Simulation summary

ScCu3Se3 in No. 148, -1.5% equibiaxial strain in (0001); DFT (r2SCAN); hole mass (harmonic mean over directions) 0.336 m_e; energy relative to the unstrained cell 4.062 meV/atom; mean in-plane stress, positive in tension -2.242 GPa
HgSnSb2Te5 in No. 156; DFT-LDA; formation energy -0.14 eV per atom
ZrSi5N8 in No. 6, +3% equibiaxial strain in (010); DFT (PBE); energy relative to the unstrained cell 28.41 meV/atom; mean in-plane stress, positive in tension 12.67 GPa
Pb2HfTiO6 in I4/m, +3% uniaxial strain along [100]; MACE-MPA-0 (machine-learned potential); volume 13.5 Å³ per atom
ordered In2Si0.5Ge1.5O7 in No. 166, uniaxially strained by -1% along [1-100]; DFT (PBE); mean transverse strain 0.337 %
ordered WSe1.5S0.5, atomically thin sheet; Stillinger-Weber (force field); mean in-plane Young's modulus of the sheet 123.7 N/m
ordered CuGa0.5Al0.5O2 in No. 164, uniaxially strained by -1% along [11-20]; DFT (PBEsol); computed band gap 1.37 eV; vs experiment: unstrained CuGa0.5Al0.5O2 (alloy, R-3m): band gap 2.84 eV (optical absorption)
β-lithium sulphate, uniaxially strained by -2.25% along [010]; r2SCAN+D3(BJ); volume 11.3 Å³ per atom; vs experiment: unstrained Li2SO4 (P21/c): volume 11.70 Å³/atom (diffraction)
hafnium dioxide (HfO2) in No. 137; DFT (r2SCAN); computed band gap 5.29 eV; vs experiment: HfO2 (phase not stated): band gap 5.6 eV
ilmenite-type zinc metagermanate; PBE+U; volume 10.4 Å³ per atom
Ho2MnCo2Al in No. 38; DFT (PBE); volume 16.7 Å³ per atom
ordered Sn0.5Ge2.5N4 in No. 216, uniaxially strained by -1.6% along [001]; DFT (PBE); energy relative to the unstrained cell 2.007 meV/atom; uniaxial stress, positive in tension -3.426 GPa